## melilite-type Ca₂ZnSi₂O₇
HSE06+D3 results
theoretical band gap: 6.02 eV

## Sr2CaWO6 (P21/c), on the r2SCAN structure
QSGW with the vertex results
theoretical band gap: 6.04 eV
experiment: band gap 3.6 eV (powder, diffuse reflectance)

## BaLa₂ZnO₅ (barium lanthanum zinc oxide) (I4/mcm, no. 140)
B3LYP results
theoretical band gap: 5.14 eV
experiment: optical gap 4.7 eV (roughly, from a Tauc plot for an indirect gap, at an unstated temperature, by diffuse reflectance, on a powder)

## LiSrAlF6 (P-31c)
LAK results
theoretical band gap: 8.01 eV
experiment: optical gap 10.4 eV (optical absorption edge)

## rock salt RbBr, on the r2SCAN+rVV10 structure
B3LYP results
theoretical band gap: 5.83 eV
experiment: band gap 7.7 eV (single crystal)

## layered perovskite Sr₂RuO₄
RPBE results
theoretical band gap: 0.00 eV

## lawrencite (FeCl₂) (R3̄m, no. 166)
HSEsol results
theoretical band gap: 3.35 eV

## orthorhombic BaBr2 (Pnma), on the r2SCAN+rVV10 structure
TASK results
theoretical band gap: 6.16 eV

## inverse spinel NiFe₂O₄ (Imma, no. 74)
r2SCAN+U results
theoretical band gap: 1.70 eV

## Ce₁₅B₈N₂₅ (R3̄c, no. 167)
revPBE results
theoretical band gap: 0.00 eV

## Cs₂Ag₂TiS₄ (cesium silver titanium sulfide) (P4₂/mcm, no. 132)
r2SCANh results
theoretical band gap: 2.41 eV
experiment: band gap 2.44 eV (optical absorption)

## tetragonal BiOI
HSEsol results
theoretical band gap: 2.32 eV
experiment: band gap 1.76 eV

## Ba(N₃)₂ (P2₁/m, no. 11)
DFT-HSE06 results
theoretical band gap: 5.12 eV

## alpha-MgH₂ (P4₂/mnm, no. 136), on the r2SCAN structure
G0W0@r2SCAN results
theoretical band gap: 6.35 eV

## Cs₂CdSn₃Se₈ (cesium cadmium tin selenide) (P2₁2₁2₁, no. 19), on the r2SCAN+rVV10 structure
HSE06 with spin-orbit coupling results
theoretical band gap: 1.93 eV
experiment: band gap 2.16 eV (orthorhombic)

## beta-Ga2O3 (C2/m), on the r2SCAN structure
QSGW with the vertex results
theoretical band gap: 5.75 eV
experiment: band gap 4.7 eV (approximate value)

## Mg2GeSe4 (Pnma)
HSEsol results
theoretical band gap: 2.40 eV
experiment: band gap 2.02 eV (orthorhombic, single crystal)

## α-Dy₂S₃
PBE0 results
remark: 4f levels left out
theoretical band gap: 2.15 eV
experiment: band gap 1.77 eV (orthorhombic)

## Ga₄SnSe₇ (gallium tin selenide) (Pc, no. 7), on the r2SCAN+rVV10 structure
G0W0@PBE results
theoretical band gap: 2.76 eV
experiment: band gap 2.55 eV

## MnSiO₃ clinopyroxene
SCAN results
theoretical band gap: 2.57 eV

## Na₂SrGeS₄ (R3c, no. 161)
r2SCAN0 results
theoretical band gap: 4.91 eV
experiment: band gap 3.8 eV (powder, optical absorption edge)

## Tl4CdI6 (P4/mnc)
optB88-vdW results
theoretical band gap: 1.94 eV
experiment: band gap 2.8 eV (direct)

## hexagonal LaBr₃ (P6₃/m, no. 176)
vdW-DF3-opt2 results
theoretical band gap: 3.03 eV
experiment: band gap 5.9 eV

## brownmillerite Sr₂Co₂O₅ (Ima2, no. 46)
DFT-r2SCAN results
theoretical band gap: 0.64 eV